Computed values

At the DFT-PBE level, Mg4SnSiO8 (F-43m) shows a heat of formation of -2.49 eV atom⁻¹. According to DFT-PBEsol, VNbTiHfN4 (P2/m) (at the lattice parameters of HfTiTaNbN4) has an average nearest-neighbor distance ⟨d_NN⟩ of 2.182 angstrom and an average of the 6 shortest interatomic distances from the V site of 2.187 angstrom. At the DFT-PBE level, Hf3SnO8 (Pmm2) (remark: doubtful) shows a directional harmonic mean hole mass ⟨1/m_h*⟩⁻¹ of 1.443 m₀. At the DFT (LDA) level, SnHgSe2 (R-3m) shows a wavenumber of the lowest-lying optical phonon at the Brillouin zone centre (negative if imaginary) of 74.33 1/cm. According to PET-OMAD-S (machine-learned potential), TiSiO4 (titanium orthosilicate) (P-6m2) (+2% [1-100] uniaxial strain) (remark: without LO-TO splitting) has a highest phonon wavenumber at q = 0 (without LO–TO splitting) of 1182 1/cm. At the MACE-MPA-0 (machine-learned potential) level, ZrSe2 (zirconium(IV) selenide) (P42/nmc) shows a cell volume per atom of 24.3 Å³/atom. Experimentally, SiS2 (Ibam) has a formation enthalpy of -250.6 kJ/mol (298 K). At the PBE+D3(BJ) level, CdI2-type SiS2 (P-3m1) shows a heat of formation of -0.72 eV atom⁻¹. At the MS2 level, AlGaSc2O6 (R3) (+1.5% (0001) biaxial strain) shows a calculated bandgap of 4.79 eV. According to mBJ, Al3Ga3As5Sb (Cm) has a directional harmonic mean hole mass ⟨1/m_h*⟩⁻¹ of 0.247 m₀. According to DFT (LDA), VMoS4 (P-6m2) (+3% biaxial strain in (0001), no Poisson relaxation) has a mean density of states in a window of roughly ±0.2 eV centred on E_F of 0.419 states/eV per atom, a spin polarisation of the electronic states near the Fermi level of -37.59 % and a maximum spin magnetic moment on a single atom of 0.569 μB. Measurements on MgNb2O6 (Pbcn) find a formation enthalpy of -2576 kJ/mol, or -2.966 eV/atom (powder, DSC heat of reaction of MgO with Nb2O5). According to optB88-vdW, MgNb2O6 (P42/mnm) (remark: doubtful: it includes the strain energy of another functional's geometry) has a heat of formation of -3.04 eV atom⁻¹. According to DFT-PBEsol, SrBaSb4O12 (P2/m) (+0.75% [100] uniaxial strain) has a lattice parameter a of 5.363 angstrom, a lattice constant b of 9.194 angstrom, a cell length c of 5.581 angstrom, a volumetric mass density of 5.455 g/cm^3, an average nearest-neighbor distance ⟨d_NN⟩ of 2.075 angstrom and a distance from antimony to the closest atom in its first coordination shell of 1.997 angstrom. At the PW91 level, ZnLaPt2 (P4/mmm) shows a stiffness matrix element C13 of 102.5 GPa, a stiffness matrix element C33 of 210.3 GPa, a stiffness matrix element C44 of 24.32 GPa, an isotropic Poisson ratio (VRH) of 0.389, a speed of sound (longitudinal, polycrystalline) of 3.433 km s⁻¹ and a transverse wave speed c_T in a polycrystalline solid of 1.466 km s⁻¹. At the MACE-MPA-0 (machine-learned potential) level, Cd2ZnS3 (P3m1) shows a cell volume per atom of 24.2 Å³/atom. According to DFT-PBEsol, SnHfPb2O6 (P4mm) (-1% (001) biaxial strain) has a calculated bandgap of 2.37 eV. In experiments on Al (Fm-3m), the bulk modulus is 75.5 GPa (99.996% purity). According to DFT-PBEsol, hexagonal close-packed aluminium has a B_0 of 79 GPa. At the DFT-PBEsol level, GaAl3N4 (Pm-3m) shows a volumetric mass density of 4.999 g/cm^3, an average nearest-neighbor distance ⟨d_NN⟩ of 2.047 angstrom, a lattice parameter a of 4.095 angstrom and an average of the 6 shortest interatomic distances from the Al site of 2.047 angstrom. At the DFT (r2SCAN) level, Rh6MgP4 (P-6m2) shows a mean density of states in a window of roughly ±0.4 eV centred on E_F of 0.412 states/eV per atom. According to rev-vdW-DF2, ZnSnSe2 (P-6m2) has a volumetric mass density of 4.636 g/cm^3, an average nearest-neighbor distance ⟨d_NN⟩ of 2.576 angstrom, a lattice parameter a of 4.003 angstrom, a cell length c of 17.66 angstrom and an average of the 3 shortest interatomic distances from the Zn site of 2.379 angstrom. At the r2SCAN+D3(BJ) level, Hf5S7Se3 (P3m1) shows an average electron effective mass of 0.55 m₀. Experiment gives V2NiP2O10 (P21/c) a = 6.297, b = 7.23, c = 7.421 Å (single crystal, single-crystal X-ray diffraction, on the paper's own axes). According to PBE+U, V2NiP2O10 (P21/c) has a lattice parameter a of 6.428 angstrom, a lattice constant b of 7.410 angstrom, a cell length c of 7.376 angstrom and a β (conventional cell) of 90.10 degrees. In experiments on AlP (F-43m), the band gap is 2.45 eV (300 K, indirect). According to GW (G0W0 from PBE), 2H-aluminum monophosphide has a calculated bandgap of 2.76 eV. At the r2SCAN0 level, ScGe2SbTe5 (P3m1) shows a calculated direct band gap of 1.230 eV. At the rev-vdW-DF2 level, Mo2SeTe3 (P-3m1) (P-3m1 atomic arrangement with 5% mixed pairs) shows a total energy with respect to the P-3m1 configuration with 20% unlike-atom pairs of 0.491 meV/atom.